Computed values

| Crystal | Space group | System | expt. | Method | Remark | Result |
|---|---|---|---|---|---|---|
| IrNiGeSi | Pmn2₁, no. 31 | sheared by +1.5% between the [010] and [001] axes | - | DFT-PBE | - | mean density of states in a window of roughly ±0.2 eV centred on EF 0.184 states/eV per atom |
| Ga2AlSb3 | I-4m2 | - | - | HSE06@PBE | - | theoretical lowest direct bandgap 0.700 eV |
| zinc blende aluminum antimonide | - | - | band gap 1.63 eV (300 K, bulk) | DFT (LDA) | - | theoretical energy band gap 1.07 eV |
| HfS2 | P-3m1 | on the lattice of HfSe2 | - | HSE03 | - | theoretical lowest direct bandgap 2.645 eV |
| ordered Hf₀.₂₅Zr₀.₅Ti₀.₂₅O₂ | Cm, no. 8 | -3.6% strain applied along the [100] axis | - | DFT-r2SCAN | - | lattice parameter a 10.69 angstrom; b-axis lattice constant 3.986 angstrom; unit-cell edge length c 7.946 angstrom; density 5.565 g/cm^3; average nearest-neighbor distance 2.009 angstrom; shortest Ti–X distance (X in the first shell) 1.945 angstrom |
| TaAsCl | R3m, no. 160 | at 1 GPa | - | PBE+D3(BJ) | - | lattice parameter a 3.071 angstrom; unit-cell edge length c 41.68 angstrom; density 8.528 g/cm^3; average nearest-neighbor distance 2.613 angstrom; shortest Cl–X distance (X in the first shell) 2.524 angstrom; maximum first-shell bond length around chlorine 2.525 angstrom |
| K₅LiSe₃ | P6̄2m, no. 189 | - | - | DFT-PBE | - | CBM effective mass 0.30 m0 |
| ordered Ga₀.₂₅Al₀.₇₅N | Pm, no. 6 | -1% strain applied along the [100] axis | Ga0.25Al0.75N (alloy, wurtzite, P63mc): band gap 5.25 eV (film, 300 K, deep-UV photoluminescence) | PBE0@PBE | - | theoretical energy band gap 5.37 eV |
| InGa3N2As2 | Pm | at 12 GPa | - | DFT-PBE | - | maximum first-shell bond length around arsenic 2.559 angstrom; relative volume change -10.65 % |
| NbWMoS₆ | - | two-dimensional structure | - | DFT (LDA) | - | electron work function 6.07 eV |
| ordered SnSSe₀.₅Te₀.₅ | P3m1, no. 156 | (0001) in-plane biaxial strain of +1.5% | - | DFT (LDA) | - | mean atomic volume 24.8 Å³ per atom |
| ordered Hf₀.₂₅Zr₀.₂₅Ti₀.₅S₂ | Cmm2, no. 35 | (001) in-plane biaxial strain of +2% | - | DFT-r2SCAN | - | hole effective mass mh* harmonically averaged over directions 0.342 m0 |
| ordered Hf₀.₅Zr₀.₅Cl₄ | P2, no. 3 | +1.5% biaxial strain in (001), no Poisson relaxation | - | optB88-vdW | - | E_strained − E_unstrained 1.663 meV atom⁻¹; average in-plane normal stress (+ tensile, − compressive) 0.635 GPa |
| zirconia | P4₂/nmc, no. 137 | +2% [110] uniaxial strain, lateral dimensions fixed | - | DFT-PBEsol | - | average nearest-neighbor distance 2.084 angstrom; shortest O–X distance (X in the first shell) 2.084 angstrom; maximum first-shell bond length around oxygen 2.084 angstrom |
| ordered In₀.₂₅Ga₀.₇₅Se₀.₅S₀.₅ | P3m1, no. 156 | (101̄0) in-plane biaxial strain of +3.6% | - | MACE-MPA-0+D3(BJ) (machine-learned potential) | - | E_strained − E_unstrained 13.13 meV atom⁻¹; average in-plane normal stress (+ tensile, − compressive) 2.112 GPa |
| lanthanum gadolinium oxide | P3m1, no. 156 | +2% biaxial strain in (0001), no Poisson relaxation | - | MACE-MPA-0 (machine-learned potential) | - | E_strained − E_unstrained 11.85 meV atom⁻¹; average in-plane normal stress (+ tensile, − compressive) 5.847 GPa |
| WVS2Te2 | - | sheet, -1.5% biaxial strain in its plane | - | DFT-PBEsol | - | theoretical energy band gap 0.00 eV |
| WNbO₄ | Cmmm, no. 65 | - | - | DFT-r2SCAN | - | mean density of states in a window of roughly ±0.2 eV centred on EF 0.477 states/eV per atom |
| SnCdSe₂ | - | two-dimensional structure, fixed SnGeSe₂ cell | - | DFT-PBE | - | E_vac − E_VBM 4.19 eV |
| L12 NbRu3 | Pm-3m | at 2.5 GPa | - | DFT-PBEsol | - | mean density of states in a window of roughly ±0.2 eV centred on EF 1.077 states/eV per atom; mean carrier speed at the Fermi energy 5.028 10⁵ m/s |
| HfZrTi2Se8 | Pmm2 | +3.6% shear strain between [100] and [010] | - | GFN1-xTB (tight binding) | doubtful: it relaxed to a cell whose proportions differ from the given one's by over 8% | E_strained − E_unstrained 2.120 meV atom⁻¹; τ 0.791 GPa |
| AsAl₂BN₄ | Pm, no. 6 | - | - | DFT-PBE | - | mean atomic volume 9.8 Å³ per atom |
| Al2AsSb | C222 | - | - | DFT-PBE | - | mean atomic volume 26.8 Å³ per atom |
| CSiO₄ | P3̄m1, no. 164 | - | - | SCAN | doubtful | CBM effective mass 0.45 m0 |